Compound; Symmetry; System; Method; Remark; V/N [A^3/atom]; lab value
Ag2InGaO4; #149; -; DFT (PBEsol); -; 13.2; -
Ba2OSe; #129; -; HSE06 hybrid DFT; -; 29.5; -
Ni3GeTe2; P63/mmc; -; r²SCAN+D3(BJ); -; 17.9; -
K2LaReN4; I-4; -; PET-OMat-S (machine-learned potential); doubtful: it relaxed to a cell whose proportions differ from the given one's by over 8%; 21.2; -
La2STeH2; #164; -; PET-MAD-S 1.6+D3(BJ) (machine-learned potential); -; 20.2; -
orthorhombic antiperovskite Ca3SiO; #62; under biaxial strain of +0.5% in the (010) plane; N12; doubtful; 19.8; unstrained Ca3SiO (Pnma): volume 20.98 Å³/atom (diffraction)
Pd2NiSb4; #166; -; r2SCAN meta-GGA; -; 21.1; -
Mo7Co6; #166; -; DFT (PBEsol); -; 12.7; -
In3Al2Sb3As2; #8; under biaxial strain of -1% in the (001) plane; r2SCAN meta-GGA; -; 29.5; -
Pb3ZrTiSnO9; #8; under biaxial strain of -1.5% in the (010) plane; DFT (PBEsol); -; 13.3; -
C18H10Cl2O2S2; #2; ε_[100] = -2.4%, uniaxial; r²SCAN+D3(BJ); -; 10.8; unstrained C18H10Cl2O2S2 (P-1): volume 11.20 Å³/atom (130 K, diffraction)
YHf4Fe5; #123; -; DFT (PBEsol); -; 15.3; -
Mn4AgC2As; #187; -; BEEF-vdW; -; 11.9; -
ordered Al0.5Ga1.5Te3; #148; -; r2SCAN meta-GGA; -; 27.8; -
ordered In0.4Sc0.6N; #160; -; DFT (PBEsol); -; 14.7; -
Nb2TiMo; #123; ε_[001] = +1%, uniaxial; r2SCAN meta-GGA; -; 17.2; -
CuPd6Sb2; #189; -; SG4; -; 15.7; -
Cs2PdHgBr6; I4/mmm; -2% uniaxial strain along [100]; PET-OMat-S (machine-learned potential); -; 36.5; -
InGaP2; P3m1; -; DFT-LDA; -; 22.3; -
Mn3CoPd2; #123; -; PET-OMat-S (machine-learned potential); -; 14.0; -
RuCoAg2Al6; #156; under biaxial strain of -2.4% in the (10-10) plane; r²SCAN+rVV10+SOC; -; 15.2; -
BiBr2I; P63/mmc; -; r2SCAN meta-GGA; -; 34.7; -
ZrAs2O6F2; #164; ε_[0001] = +1.2%, uniaxial; rev-vdW-DF2; -; 15.2; -
WNi4Al; F-43m; -; DFT (PBEsol); -; 11.7; -